Ba2LaTaO6 (#12) by r2SCAN+D3(BJ) => average volume per atom 16.0 Å3/atom
Rb2InBiIBr5 (P1) by PET-OMat-S (machine-learned potential) => average volume per atom 43.4 Å3/atom
GeO2 (Ima2), +1% uniaxial strain along [100] by r2SCAN+SOC => average volume per atom 19.1 Å3/atom; vs experiment: unstrained GeO2 (P42/mnm): volume 9.22 Å³/atom (diffraction)
In4AsBi3 (#215) by SevenNet-0 (machine-learned potential) => average volume per atom 37.6 Å3/atom
Ba3La4O9 (#155) by r²SCAN => average volume per atom 19.8 Å3/atom
BaAgAuF6 (#5) by vdW-DF-C09 => average volume per atom 16.5 Å3/atom
ordered Si0.5Sn0.5 (#187), -1% biaxial strain parallel to (0001) by WC => average volume per atom 26.4 Å3/atom
Sr3Al2As4 (#15), at 1 gigapascals by MACE-MPA-0 (machine-learned potential) => average volume per atom 26.7 Å3/atom
Ti3TaAl4 (#12) by r²SCAN => average volume per atom 16.1 Å3/atom
Ti2Ga (#63) by r2SCAN+SOC => average volume per atom 16.1 Å3/atom; vs experiment: Ti2Ga (P63/mmc): volume 16.15 Å³/atom (diffraction)
cubic Tl2SiF6 by PET-OMAD-S (machine-learned potential) => average volume per atom 16.6 Å3/atom
ZrPtZn2 (#216) by vdW-DF3-opt1 => average volume per atom 15.9 Å3/atom
IrCuAl2 (#186) by MACE-MPA-0 (machine-learned potential) => average volume per atom 14.8 Å3/atom
tetragonal zircon BiVO4, -0.8% uniaxial deformation along [100] by MACE-MPA-0 (machine-learned potential) => average volume per atom 14.7 Å3/atom; vs experiment: unstrained BiVO4 (I41/amd): volume 14.63 Å³/atom (diffraction)
YTa2Rh3 (#123) by HSEsol => average volume per atom 17.2 Å3/atom
Co5PtNi2 (I4/mmm) by r²SCAN => average volume per atom 11.4 Å3/atom
RbKTl2Br2Cl2 (#10) by PET-MAD-S 1.6 (machine-learned potential) => average volume per atom 36.1 Å3/atom
LaAuAgGe2 (#119) by PBEsol => average volume per atom 20.2 Å3/atom
Ca2Cu2AsSb (Amm2) by PBEsol => average volume per atom 21.0 Å3/atom
stannite BeCu2SnS4 by PBE0-1/3 => average volume per atom 18.4 Å3/atom
Y3Zn2Al (#12) by SevenNet-0 (machine-learned potential) => average volume per atom 23.3 Å3/atom
ScPdGa (#187) by r²SCAN => average volume per atom 17.4 Å3/atom
HfSiC2 (P3m1), -0.5% uniaxial strain along [0001] by r²SCAN => average volume per atom 13.1 Å3/atom
CsLiCdSe2 (I-4m2) by PBEsol+D3(BJ) => average volume per atom 25.8 Å3/atom
Cd2HgZnSe4 (I-4) by sX-LDA => average volume per atom 26.6 Å3/atom
Ti3Te2Se (#155) by PET-OMat-S (machine-learned potential) => average volume per atom 20.1 Å3/atom
Pb5Mg2S5Se2 (#160) by r²SCAN => average volume per atom 24.9 Å3/atom
CsTiO6I (#149) by LDA => average volume per atom 17.1 Å3/atom
Mg2LaZn2 (#139), -1% biaxial strain parallel to (110) by PBEsol => average volume per atom 22.0 Å3/atom
GaAlAsSb (Pmc21) by HSE06 => average volume per atom 25.9 Å3/atom
PtAu4 (I4/m), +0.75% biaxial strain in the (100) plane by r²SCAN => average volume per atom 17.1 Å3/atom
SrMgTl2Cl6 (R-3) by HSE06 => average volume per atom 29.4 Å3/atom